When Sr2Ag2ZrS5 in C2/m is calculated with optB88-vdW, the volume is 22.9 Å³ per atom.
We ran HISS on the (101) facet of Si1 W1 in P4/nmm (11.0 Å film) and found that its calculated band gap is 0.00 eV.
When Cl substituting for S (site 1 of 3) in Cu2CdSiS4 in Pmn21 (1 in 16) is calculated with PBEsol, the substitution energy is 1.65 eV.
As measured, Cd1 S1 (P63mc) has an ionisation energy of 7.21 eV. We ran r2SCAN on the (11-20) facet of Cd1 S1 in R3m (6.2 Å film) and found that its ionization potential is 6.25 eV.
When MnFe14Ga in Cmmm is calculated with mBEEF, the density of states within about 0.4 eV of the Fermi level is 0.872 states/eV per atom, the spin polarisation near the Fermi level is -50.97 % and the largest spin moment on one atom is 3.265 μB.
Experimentally, bulk Se1 Ta2 (P4/nmm) has a band gap of 0 eV (a metal, no gap). We ran HSE06+D3(BJ) on a 2D form of Se1 Ta2 in P4/nmm (3 layers) and found that its calculated band gap is 0.00 eV.
We ran PBEsol+D3(BJ) on a neutral gallium monovacancy (site 1 of 2) in Al1 Ga3 In4 P8 in Cm (32-atom cell) (remark: doubtful: the moment doesn't fit the electron count, so bands are partly filled on this k-mesh) and found that its net spin moment of the cell is 0.844 μB and its largest spin moment on one atom is 0.191 μB.
We ran HISS on the (101) facet of Hf4 In5 Mg1 in P4/mmm (6.1 Å film) and found that its density of states within about 0.2 eV of the Fermi level is 0.722 states/eV per atom.
We ran MGGAC on the (10-10) facet of B2 Pt3 in R-3c (6.8 Å film) and found that its work function is 5.19 eV.
We ran r2SCAN on Co1 Cu3 Ti4 in P4mm and found that its density of states within about 0.4 eV of the Fermi level is 0.853 states/eV per atom.
When the (100) facet of Ge2 Nb2 Ti1 in P4/mbm (13.5 Å film) is calculated with PBEsol, the density of states within about 0.2 eV of the Fermi level is 0.687 states/eV per atom.
When gold replacing magnesium in Al1 Mg2 Y3 in P-3m1 (1 in 12) is calculated with optB88-vdW, the density of states within about 0.4 eV of the Fermi level is 0.871 states/eV per atom.
When the (110) facet of Cu1 Nb1 Ru2 Ta2 in P4mm (4.3 Å film) is calculated with LDA, the density of states within about 0.2 eV of the Fermi level is 1.074 states/eV per atom.
When Ge2 Se1 Sn2 Te3 in Cm is calculated with r2SCAN, the lattice constant a is 15.10 Å, the lattice constant b is 4.278 Å, the lattice constant c is 7.407 Å and the β of the conventional cell is 98.29 °.
When Bi4 O3 S3 in Cc is calculated with HSE06, the calculated band gap is 1.94 eV.
We ran HSE12s on the (100) facet of α-Mg2C3 (10.5 Å film) and found that its ionization potential is 5.09 eV.
We ran r2SCAN on the (001) facet of As1 P1 Rh1 in P2_1/c (11.0 Å film) and found that its work function is 4.98 eV.
We ran PBEsol on Br3 Cd1 Cl3 Rb1 Sb1 in P1 and found that its energy of formation is -1.17 eV per atom.
We ran r²SCAN+rVV10 on a neutral Co interstitial in CaRuCoSi2 in I-4m2 (25-atom cell, from the pure elements) and found that its defect formation energy is 2.03 eV.
We ran HSE06 on neutral antisite silver on the gold sublattice (next to 1 Ag and 7 In) in Ag2 Au3 In4 in P3m1 (36-atom cell) and found that its density of states within about 0.4 eV of the Fermi level is 0.303 states/eV per atom.
When ordered AlAs0.5Sb0.5 in P3m1 is calculated with PBEsol, the bulk modulus is 61 GPa.
We ran HSEsol on the (010) facet of ordered Ge0.5Si0.5O2 in Cmmm (9.2 Å film) and found that its calculated smallest direct gap is 4.093 eV.
When the (0001) facet of Co3 Fe4 in R-3m (5.7 Å film) is calculated with PBEsol, the surface energy is 2.76 J/m².
When Au3 Sr1 in R-3m is calculated with PET-OMat-S (machine-learned potential), the energy of formation is -0.56 eV per atom.